Computed values

When AlSc4InN6 [P3m1] is calculated with HSE06, the calculated bandgap is 1.5 eV. We ran PBEsol on Mg2ZrRh4Ge [P4/mmm] and found that its B0 is 173 GPa. When HgZn3S4 [Cm] is calculated with MACE-MPA-0 (machine-learned potential) (remark: without LO-TO splitting), the highest Γ-point phonon frequency is 304 1/cm. In the lab, LiO (P63/mmc) at ambient pressure shows an optical gap of 3.0 eV (powder, 295 K, UV/Vis diffuse reflectance). We ran r²SCAN on lithium peroxide (LiO) [P-62m] (at 9 gigapascals) and found that its calculated minimum direct band gap is 3.589 eV. We ran LDA on Ta5Mo [P-3m1] and found that its density of states within about 0.2 eV of the Fermi energy is 1.142 states/eV per atom. When Ba2H3Cl [P-3m1] is calculated with PBEsol (remark: without LO-TO splitting), the highest Γ-point phonon frequency is 922 1/cm. When aluminum orthovanadate (AlVO4) [F-43m] is calculated with r²SCAN, the CBM effective mass is 3.40 m_e. We ran LDA on V4NbB4 [I4/m] (remark: doubtful: it includes the strain energy of another functional's geometry) and found that its formation energy is -0.3 eV per atom. We ran HISS on Ti6Si2C [P4/mmm] and found that its calculated bandgap is 0.0 eV. When Ca2GeTe3 [P-3m1] is calculated with mTASK, the CBM effective mass is 0.38 m_e. We ran HSE06 on Zr2Ti2PbAs [I4mm] and found that its volume per atom is 19 Å³/atom. We ran HSE06 on SrGa4S7 [C2/c] and found that its calculated bandgap is 2.9 eV. When MgCd2HgSeTe3 [Cm] is calculated with mBJ, the orientationally averaged effective hole mass (harmonic average) is 0.379 m_e. When Sr2MgS3 [P-3m1] is calculated with M06-2X, the calculated bandgap is 5.6 eV. When ScTi3N4 [Cmmm] is calculated with PBEsol, the a is 6.034 Å, the cell parameter along the b axis is 8.520 Å, the lattice parameter c is 3.010 Å, the ρ_calc is 5.249 g/cm3 and the average nearest-neighbor distance ⟨dNN⟩ is 2.112 Å. We ran r²SCAN on monoclinic Cu2GeS3 [Cc] (+0.5% biaxial strain in the (010) plane) and found that its strain energy is 0.437 meV atom⁻¹ and its mean biaxial stress (tension positive) is 0.763 GPa.